First-principles data

Q: What does PET-OMAD-S (machine-learned potential) give for ordered In0.5Ga0.5Sb in P3m1, no. 156?
A: The shear modulus (Hill average) is 21.38 GPa, the Young's modulus (Hill average) is 55.15 GPa, the elastic constant C11 is 72.20 GPa, the elastic constant C12 is 31.81 GPa, the elastic constant C13 is 24.41 GPa and the elastic constant C33 is 88.30 GPa.

Q: What does PBEsol give for BaMg2P2 in P-3m1, no. 164 (+0.75% biaxial strain in the (0001) plane) (remark: without LO-TO splitting)?
A: The top optical phonon is 302 cm⁻¹.

Q: What does PBEsol give for TaNbN2 in P-6 (-1.5% biaxial strain in the (0001) plane)?
A: The theoretical band gap is 0.0 eV.

Task: estimate the PBE result for Ba2AlTaO6 in P4/mmm (on the lattice of Sr2AlTaO6).
Answer: theoretical band gap 0.9 eV

Task: estimate the PBE result for HfGeSiO6 in P2, no. 3.
Answer: mean electron mass 0.66 electron masses

Q: What does PBEsol give for Ge5C7 in Pmm2, no. 25?
A: The density of states within about 0.4 eV of the Fermi level is 0.165 states/eV per atom.

Task: estimate the TPSS result for KAgBr2 in P-3m1, no. 164.
Answer: theoretical band gap 2.5 eV

Task: estimate the PBEsol result for TiTa2NbC4 in Cm, no. 8 (-3% biaxial strain in the (010) plane).
Answer: volume 10 Å³ per atom

Q: What does PBEsol give for argutite (GeO2) (+0.75% uniaxial strain along [001])?
A: The energy relative to the unstrained cell is 0.644 meV/atom and the uniaxial stress, positive in tension is 3.020 GPa.

Task: estimate the r2SCAN result for CuIn2GeO6 in P-6m2, no. 187.
Answer: energy of formation -1.5 eV per atom

Task: estimate the PBE result for a two-dimensional structure of AuHO2 (-0.75% uniaxial strain along a shortest lattice vector).
Answer: energy relative to the unstrained cell 0.541 meV/atom and uniaxial stress, positive in tension -0.636 N/m

Task: estimate the PBEsol result for a two-dimensional structure of ordered TiCl1.5Br1.5 (+2% biaxial strain in its plane).
Answer: largest spin moment on one atom 0.739 μB, energy relative to the unstrained cell 2.355 meV/atom and mean in-plane stress, positive in tension 0.685 N/m

Task: estimate the rev-vdW-DF2 result for NbPt2Se6 in P-3m1, no. 164 (+5.4% shear strain between [1-100] and [0001]).
Answer: density of states within about 0.2 eV of the Fermi level 0.376 states/eV per atom, energy relative to the unstrained cell 3.834 meV/atom and shear stress 0.954 GPa

Task: estimate the PBE result for Ga3Zn in Pm-3m.
Answer: density of states within about 0.2 eV of the Fermi level 0.352 states/eV per atom and mean Fermi velocity 14.49 10⁵ m/s

Q: What does PBE give for HfWS4 in P-4m2, no. 115?
A: The energy of formation is -0.7 eV per atom.

Task: estimate the PBE result for GaAl2N3 in Cm (Cm order with 44% unlike pairs).
Answer: energy of formation -1.1 eV per atom

Q: What does PBEsol give for Sr2BiTaO6 in Amm2, no. 38?
A: The longest distance from Bi to its first shell of neighbours is 2.345 Å.

Q: What does r²SCAN+D3(BJ) give for ordered SnS1.5Se0.5 in P3m1, no. 156?
A: The energy of formation is -0.6 eV per atom.

Task: estimate the HSE06@PBE result for CdS in P63mc, no. 186 (on the lattice of CdSe).
Answer: theoretical smallest direct gap 1.841 eV
As measured, unstrained CdS (P63mc) has a band gap of 2.42 eV.

Q: What does HSE06@PBE give for Ca2PI in R-3m (+2.4% uniaxial strain along [11-20])?
A: The theoretical band gap is 2.6 eV.

Task: estimate the RPBE result for Fe2CoNi in R3m, no. 160.
Answer: density of states within about 0.2 eV of the Fermi level 1.089 states/eV per atom, mean Fermi velocity 2.477 10⁵ m/s, spin polarisation near the Fermi level -70.64 % and largest spin moment on one atom 2.611 μB

Q: What does PW91 give for MnFe3 in P-6m2 (remark: doubtful: it includes the strain energy of another functional's geometry)?
A: The energy relative to the P2/m structure is 52.83 meV/atom.

Task: estimate the MS2 result for a two-dimensional structure of HfNbSe4.
Answer: density of states within about 0.2 eV of the Fermi level 0.380 states/eV per atom

Task: estimate the r²SCAN+D3(BJ) result for ZrReS2Te2 in P-6m2, no. 187 (at 1.5 GPa).
Answer: volume 22 Å³ per atom